Computed values

| crystal | space group | case | experimental value | theory | result |
|---|---|---|---|---|---|
| tetragonal Au7Li(114) surface | I4/mmm, No. 139 | - | - | r2SCAN meta-GGA | surface energy 0.9 J/m2 |
| tetragonal AlBaGa26NbO5Ti8(001) surface | I4mm, No. 107 | - | - | r2SCAN meta-GGA | adsorption energy of whole H2 in r2SCAN -0.13 eV |
| orthorhombic Bi2S4Si | Ccce, No. 68 | - | - | r2SCAN+rVV10 | density 5.58 g/cm³; energy above competing phases 60 meV/atom; cohesive energy 3.65 eV/atom |
| orthorhombic tin telluride (SnTe) | Pnma, No. 62 | - | SnTe (Fm-3m): shear modulus 20.8 GPa (isotropic average of measured elastic constants), Young's modulus 51.2 GPa (ultrasonic pulse echo) | r2SCAN+rVV10 | shear modulus 16 GPa; Young's modulus 39 GPa |
| ullmannite-type IrSbSe | - | - | - | r2SCAN+rVV10 | calculated band gap 1.5 eV |
| trigonal C6F4Hg2Ti9 | P-31m, No. 162 | - | - | DFT (PBEsol) | shear modulus 35 GPa; Young's modulus 90 GPa |
| monoclinic C4GaV8(201) surface | C2/m, No. 12 | - | - | r2SCAN+rVV10 | work function 4.2 eV |
| trigonal calcium nitride (Ca3N2) | P-3m1, No. 164 | - | - | r2SCAN meta-GGA | volume 17 Å³/atom |
| La2Zr2O7 | Fd-3m | - | - | HSE06 (on a learned potential's structures, which DFT didn't relax again where its forces were small, with any size correction from that potential's own relaxations, and in HSE06's lattice) | migration barrier for interstitial Cu along the easiest path, by HSE06 1.26 eV |
| TiWC2 | R3m | - | - | r2SCAN meta-GGA | bulk modulus 332 GPa |
| trigonal Al2Os3Ti | P-3m1, No. 164 | slab: large | - | r2SCAN meta-GGA | adsorption energy of F by r2SCAN -1.31 eV |
| Zn3BeTe4 | I-42m | (102) surface | - | r2SCAN+rVV10 | ionization energy 5.5 eV |
| tetragonal CaN2Ti | I-42d, No. 122 | - | - | r2SCAN meta-GGA | density 3.37 g/cm³; energy above competing phases 80 meV/atom; cohesive energy 5.65 eV/atom |
| monoclinic Bi3O7Sr3(100) surface | P21/m, No. 11 | slab: large | - | the study of adsorption in HSE06+D4 (starting from r2SCAN's structures) | adsorption energy of H by HSE06+D4 0.19 eV |
| monoclinic Ca2O9Sr7 | P2/m, No. 10 | - | - | HSE06 hybrid DFT | calculated band gap 4.8 eV |
| orthorhombic As2Pd3Se4 | Pbca, No. 61 | - | - | DFT (PBEsol) | volume 19 Å³/atom |
| tetragonal C4CeTh3(111) surface | P4/mmm, No. 123 | - | - | r2SCAN+rVV10 | surface energy 1.2 J/m2 |
| monoclinic AgIS2W | P2/c, No. 13 | - | - | r2SCAN+rVV10 | formation energy -0.6 eV/atom |
| monoclinic CuLiMgS4Si | Pc, No. 7 | - | - | r2SCANh | calculated least direct gap 3.67 eV; density 2.68 g/cm³; energy above competing phases 0 meV/atom |
| tetragonal Ga2GeMgP4 | I-4, No. 82 | - | - | r2SCAN meta-GGA | density 3.54 g/cm³; energy above competing phases 36 meV/atom; cohesive energy 3.53 eV/atom |
| orthorhombic titanium dioxide (TiO2) | Pbcn, No. 60 | - | TiO2 (rutile, P42/mnm): shear modulus 112.04 GPa (single crystal, 298 K, Hill average from single-crystal constants, ultrasonic pulse); TiO2 (tetragonal): Young's modulus 280 GPa | r2SCAN meta-GGA | shear modulus 112 GPa; Young's modulus 289 GPa |
| rhombohedral Hg2STe | R3m, No. 160 | - | - | r2SCAN+rVV10 | density 7.74 g/cm³; energy above competing phases 66 meV/atom; cohesive energy 1.88 eV/atom; states at Fermi level 0.05 per eV per atom |
| tetragonal Cd2GeTe4 | P-42m, No. 111 | - | - | HSE06 hybrid DFT | calculated least direct gap 1.04 eV |
| orthorhombic sodium amidoborane (NaBNH5) | Pbca, No. 61 | - | - | r2SCAN+rVV10 | density 1.24 g/cm³; energy above competing phases 36 meV/atom; cohesive energy 3.41 eV/atom |
| AgAlS2 | P-4m2 | (113) surface | - | r2SCAN+rVV10 | surface energy 0.7 J/m2 |
| trigonal Au2CTa2 | P-3m1, No. 164 | - | - | r2SCAN meta-GGA | density 16.50 g/cm³; energy above competing phases 17 meV/atom; cohesive energy 6.44 eV/atom; states at Fermi level 0.44 per eV per atom |
| orthorhombic cesium zirconate (Cs2ZrO3) | Cmcm, No. 63 | - | - | r2SCAN meta-GGA | volume 22 Å³/atom |
| triclinic Al3O6V | P1, No. 1 | - | - | r2SCAN+U | largest atomic moment 1.50 μB; magnetisation 0.00 T; lead of parallel spins over the best other order -11 meV per magnetic atom |
| double perovskite CoNbO6Sr2 | Fm-3m, No. 225 | - | - | r2SCAN meta-GGA | density 6.00 g/cm³; energy above competing phases -17 meV/atom; cohesive energy 5.92 eV/atom |
| cubic Co17Ni12 | I-43m, No. 217 | - | - | r2SCAN meta-GGA | density 9.01 g/cm³; energy above competing phases 100 meV/atom; cohesive energy 4.62 eV/atom; states at Fermi level 0.87 per eV per atom |
| Cu2TaS4 | I-42m | - | - | r2SCAN+D4 | bulk modulus 27 GPa |
| hexagonal yttrium metaborate (YB3O6) | P63/mmc, No. 194 | - | - | r2SCAN meta-GGA | volume 16 Å³/atom |